DFT results

tetragonal Cs2VF4 (space group I4/mmm)
functional: DD-RSH-CAM
remark: not the ground state
calculated widest band gap in the vicinity of the Fermi level: 6.526 eV
calculated energy gap between occupied and unoccupied states: 6.526 eV
largest on-site spin moment: 2.494 Bohr magnetons

rhombohedral Ba4N2HBr(11-20) surface (space group R-3m), film 8.0 angstroms in thickness
functional: r²SCAN+D3(BJ)-ATM
surface energy per unit area: 0.46 J/m²

tetragonal Hf2FeIn(110) surface (space group P4/mmm), film 4.3 angstroms in thickness
functional: WC
electron work function: 3.76 eV

cubic magnesium peroxide(110) surface (space group Pa-3), film 5.1 angstroms in thickness
functional: mBEEF
remark: doubtful: it includes the strain energy of another functional's geometry
surface energy per unit area: 1.93 J/m²

orthorhombic ordered Mg0.2Cd0.2Hg0.6Te(010) surface (space group Imm2), film 6.9 angstroms in thickness
functional: r²SCAN
surface energy per unit area: 0.24 J/m²

SrCuInS3 (space group P21/m), (010) surface, 7.8 Å film
functional: HISS
calculated E_g (direct): 3.045 eV

trigonal Hg2ZnSe3 (space group P3m1), substitutional chlorine on the selenium site (Cl_Se) (next to 4 Hg), 1-in-12 replacement
functional: HSE06
calculated widest band gap in the vicinity of the Fermi level: 0.317 eV
calculated energy gap between occupied and unoccupied states: 0.000 eV

monoclinic Ca2RhGeSn (space group C2/m), neutral germanium vacancy (V_Ge), 30-atom simulation cell
functional: HSE06
electronic DOS in a window of about ±0.4 eV centered on the Fermi energy: 0.394 states/eV per atom

tetragonal SrRuSi3 (space group I4mm)
functional: r²SCAN
electronic DOS in a window of about ±0.4 eV centered on the Fermi energy: 0.479 states/eV per atom

orthorhombic CdHg2STe2 (space group Cmc21)
functional: rVV10
remark: doubtful: it includes the strain energy of another functional's geometry
E_form: -0.21 eV per atom

monoclinic LiSr2SiO4F (space group P21/m), substitutional gallium on the silicon site (Ga_Si), 1-in-4 replacement
functional: PET-OMat-S (machine-learned potential)
ΔE_sub: 5.50 eV

3R-gallium selenide
functional: HSE06+D3(BJ)
calculated widest band gap in the vicinity of the Fermi level: 1.704 eV
calculated energy gap between occupied and unoccupied states: 1.704 eV
experiment: band gap = 2.0 eV

orthorhombic PdAu5In2 (space group Pbam), neutral palladium vacancy (V_Pd), 32-atom simulation cell
functional: PBEsol
electronic DOS in a window of about ±0.4 eV centered on the Fermi energy: 0.363 states/eV per atom

tetragonal La4InTe3 (space group I4/mmm), neutral native indium interstitial (In_i), 32-atom supercell, referenced to the pure elements
functional: PET-OMAD-S (machine-learned potential)
formation enthalpy: 1.76 eV

monoclinic CaPtGe(001) surface (space group P21/c), film 3.5 angstroms in thickness
functional: r²SCAN+SOC
remark: doubtful: it includes the strain energy of another functional's geometry
surface energy per unit area: 1.25 J/m²

tetragonal Y2TaPd9 (space group P4/mmm), neutral interstitial boron atom (B_i), 24-atom supercell, referenced to the pure elements
functional: PBEsol
formation enthalpy: 0.19 eV

monoclinic OsSbTe (space group P21/c)
functional: r²SCAN
lattice constant a: 6.664 Å
lattice constant b: 6.566 Å
length of lattice vector c: 6.730 Å

MnFeNiGa (space group F-43m)
functional: SevenNet-0 (machine-learned potential)
atomic volume: 12.0 Å3/atom

HfCo6Zn5, (010)-oriented film, thickness ≈ 12 Å, indexed as {110} in the underlying cubic cell, Hg substituted for the outermost Zn
functional: N12
net magnetization: 0.28 μ_B/atom

tetragonal AuSn4 (space group I41/a)
functional: optB86b-vdW
electronic DOS in a window of about ±0.2 eV centered on the Fermi energy: 0.505 states/eV per atom

tetragonal ordered KIn0.5Ga0.5Te2 (space group I-4)
functional: LDA
remark: doubtful: it relaxed to a cell whose proportions differ from the given one's by over 8%
E_form: -0.65 eV per atom

tetragonal ordered Mg0.5Zn0.5O(100) surface (space group P-4m2), film 4.9 angstroms in thickness
functional: LDA
calculated E_g (direct): 1.961 eV
experiment: Mg0.5Zn0.5O (alloy, P63mc): band gap = 4.5 eV (film)

cubic Mo3Ir (space group Pm-3n), substitutional tantalum on the molybdenum site (Ta_Mo), doped with 8.33% tantalum
functional: HSE06
electronic DOS in a window of about ±0.4 eV centered on the Fermi energy: 0.853 states/eV per atom

trigonal SrMgO2 (space group P3121)
functional: SevenNet-0 (machine-learned potential)
VRH shear modulus G: 36.85 GPa
E_VRH: 96.24 GPa
elastic constant C11: 138.0 GPa
elastic constant C12: 68.13 GPa
elastic constant C13: 51.80 GPa
elastic constant C33: 126.7 GPa